{"compound": "L12 ScPt3", "method": "DFT-LDA", "bulk modulus B_0 [GPa]": 247}
{"compound": "CaTiO2Se", "space_group": "Amm2", "system": "at 10 GPa", "method": "DFT (PBE)", "calculated band-gap energy [eV]": 1.5}
{"compound": "rock-salt VN", "space_group": "Fm-3m", "method": "DFT (PBEsol)", "average volume per atom [Å³ per atom]": 9, "lab value": "volume 8.79 Å³/atom (diffraction)"}
{"compound": "ordered Ge0.25Si0.75O2", "space_group": "No. 71", "system": "-1.5% isotropic strain within the (010) plane", "method": "r2SCAN meta-GGA", "lowest zone-center optical phonon frequency (negative if imaginary) [cm-1]": 203.9}
{"compound": "cubic SrTiO3", "system": "[001] axis strained uniaxially by -3%", "method": "HSE06 hybrid DFT", "calculated direct gap E_g,dir [eV]": 3.614, "lab value": "unstrained SrTiO3 (perovskite, Pm-3m): smallest direct gap 3.75 eV (ellipsometry)"}
{"compound": "WC-type MoN", "space_group": "P-6m2", "system": "-3% biaxial strain in the (10-10) plane", "method": "r2SCAN meta-GGA", "lowest zone-center optical phonon frequency (negative if imaginary) [cm-1]": 524.4}
{"compound": "NiMn2Zn", "space_group": "No. 123", "method": "DFT (PBE)", "electronic DOS in a window of about ±0.2 eV centered on the Fermi energy [states/eV per atom]": 0.579, "average Fermi velocity [10⁵ m/s]": 2.963, "spin polarisation near the Fermi level [%]": -42.23, "maximum site-projected spin moment [μ_B]": 3.165}
{"compound": "Cs2MoZnF6", "space_group": "No. 225", "method": "MACE-MPA-0 (machine-learned potential)", "lowest zone-center optical phonon frequency (negative if imaginary) [cm-1]": -68.41}
{"compound": "karelianite (V2O3)", "method": "r2SCAN+rVV10", "magnetic moment [Bohr magnetons per atom]": 0.8}
{"compound": "ordered Sc0.5Al0.5N", "space_group": "No. 123", "system": "(100) plane strained biaxially by +2.4%, remaining dimensions unchanged", "method": "DFT (PBEsol)", "calculated direct gap E_g,dir [eV]": 0.567}
{"compound": "PbCaSn2O6", "space_group": "No. 121", "method": "DFT-LDA", "remark": "doubtful: it includes the strain energy of another functional's geometry", "formation energy per atom [eV/atom]": -2.1}
{"compound": "Ag4In2SnSb", "space_group": "No. 25", "method": "MACE-MPA-0 (machine-learned potential)", "remark": "without LO-TO splitting", "highest optical phonon frequency at Γ [cm-1]": 134}
{"compound": "InAlSb2", "space_group": "Cm", "system": "+1% biaxial strain in the (100) plane, other dimensions held", "method": "PBEsol+SOC", "electronic DOS in a window of about ±0.2 eV centered on the Fermi energy [states/eV per atom]": 0.453}
{"compound": "HfW3O8", "space_group": "No. 71", "method": "LDA (VWN)", "electronic DOS in a window of about ±0.4 eV centered on the Fermi energy [states/eV per atom]": 0.372}
{"compound": "matlockite (PbFCl)", "system": "6 GPa", "method": "DFT (PBEsol)", "volumetric change [%]": -7.932}
{"compound": "Zr2WTiSi4", "space_group": "Pm", "system": "-1.6% uniaxial strain along [100]", "method": "DFT-LDA", "average volume per atom [Å³ per atom]": 15}
{"compound": "CsCl-type InRh", "space_group": "Pm-3m", "method": "r2SCAN meta-GGA", "average volume per atom [Å³ per atom]": 17, "lab value": "volume 16.32 Å³/atom (diffraction)"}
{"compound": "Fe3NiB4", "space_group": "No. 44", "system": "[001] axis strained uniaxially by -3%", "method": "DFT (PBEsol)", "electronic DOS in a window of about ±0.2 eV centered on the Fermi energy [states/eV per atom]": 0.566, "spin polarisation near the Fermi level [%]": -55.75, "maximum site-projected spin moment [μ_B]": 1.315, "strain-induced change in total energy [meV/atom]": 10.44, "applied uniaxial stress (σ > 0 for tension) [GPa]": -14.51}
{"compound": "Ni2AuAgF7", "space_group": "No. 74", "method": "PBE+U", "formation energy per atom [eV/atom]": -1.8}
{"compound": "ordered PbZr0.5Ti0.5O3", "space_group": "No. 99", "system": "(100) plane strained biaxially by -3%, remaining dimensions unchanged", "method": "HSEsol", "calculated band-gap energy [eV]": 3.4}
{"compound": "Ge2SiN4", "space_group": "I-42d", "system": "-3.6% biaxial strain in the (001) plane", "method": "DFT (PBEsol)", "average volume per atom [Å³ per atom]": 10}
{"compound": "Zr4TiN5", "space_group": "R-3m", "system": "-0.5% biaxial strain in the (0001) plane", "method": "DFT (PBEsol)", "strain perpendicular to the (0001) plane [%]": 0.397}
{"compound": "CuInW2O8", "space_group": "P2", "method": "DFT (PBEsol)", "remark": "doubtful", "m_h* (harmonic average over directions) [m0]": 2.824}
{"compound": "CSi7", "space_group": "No. 38", "method": "DFT (PBEsol)", "electronic DOS in a window of about ±0.2 eV centered on the Fermi energy [states/eV per atom]": 0.111}